Calculated properties

Ca<sub>4</sub>Ni<sub>3</sub>FeO<sub>8</sub> (R-3m, no. 166) by r²SCAN+U -> formation energy from the elements -2.2 eV/atom
Ti6TaV7S26 (P-3) by DFT (r2SCAN) -> formation energy from the elements -1.3 eV/atom
Sr<sub>2</sub>GaMoO<sub>5</sub>N (Cc, no. 9) by DFT (r2SCAN) -> formation energy from the elements -2.2 eV/atom
K2NaVSe4 (Fddd) by r²SCAN+rVV10 -> formation energy from the elements -1.2 eV/atom
Zr<sub>5</sub>Ge<sub>2</sub> (C2/c, no. 15) by DFT (r2SCAN) -> formation energy from the elements -0.6 eV/atom
Li<sub>31</sub>Zr<sub>16</sub>N<sub>31</sub> (P3m1, no. 156) by DFT (r2SCAN) -> formation energy from the elements -1.3 eV/atom
LiMn<sub>3</sub>Nb<sub>8</sub>O<sub>16</sub> (P3m1, no. 156) by DFT (r2SCAN) -> formation energy from the elements -2.4 eV/atom
Ir<sub>3</sub>Al<sub>3</sub>Ge<sub>4</sub> (Im-3m, no. 229) by DFT (r2SCAN) -> formation energy from the elements -0.5 eV/atom
Pa<sub>2</sub>AlC (P6<sub>3</sub>/mmc, no. 194) by DFT (r2SCAN) -> formation energy from the elements -0.2 eV/atom
CsKIn<sub>2</sub>F<sub>6</sub> (Pc, no. 7) by r²SCAN+rVV10 -> formation energy from the elements -2.8 eV/atom
Cs3InO3 (P21/c) by hybrid DFT (HSE06) -> formation energy from the elements -1.3 eV/atom
Ni<sub>3</sub>TeO<sub>6</sub> (nickel orthotellurate) (Ia-3, no. 206) by DFT (r2SCAN) -> formation energy from the elements -1.1 eV/atom [experiment: Ni3TeO6 (R3): formation enthalpy -1265 kJ/mol (powder, 298 K, transpiration vapour pressure)]
Hf<sub>18</sub>Sn<sub>5</sub>OsO<sub>48</sub> (C2, no. 5) by DFT (r2SCAN) -> formation energy from the elements -3.2 eV/atom
CaAg<sub>3</sub>Ta<sub>11</sub>O<sub>30</sub> (R3, no. 146) by DFT (r2SCAN) -> formation energy from the elements -2.8 eV/atom
CsLaCu<sub>4</sub>As<sub>4</sub> (P4/mmm, no. 123) by DFT (r2SCAN) -> formation energy from the elements -0.5 eV/atom
Sr<sub>3</sub>AlO<sub>4</sub>F (Pnma, no. 62) by r²SCAN+rVV10 -> formation energy from the elements -3.4 eV/atom